| compound | symmetry | system | experiment | theory | result |
|---|---|---|---|---|---|
| ZrTiO4 | C2/m | +0.75% biaxial strain in the (010) plane | - | PET-OMat-S (machine-learned potential) | elastic strain energy 1.375 meV atom⁻¹; average in-plane stress (tensile positive) 2.136 GPa |
| Ca3Cu2O4Cl2 | I4/mmm | -1% biaxial strain in the (001) plane | unstrained Ca3Cu2O4Cl2 (I4/mmm): band gap = 1.4 eV (single crystal, 77 K, scanning tunnelling spectroscopy) | TPSS | calculated E_g 0.00 eV |
| greenockite (cadmium sulfide) | - | (10-10)-plane biaxial strain: +2% | - | PBEsol | lowest optical-branch frequency at the BZ center (negative for an imaginary mode) 43.40 1/cm |
| PbSn4Se5 | I4/mmm | -1.2% biaxial strain in the (001) plane | - | r2SCAN | elastic strain energy 3.802 meV atom⁻¹; average in-plane stress (tensile positive) -1.822 GPa |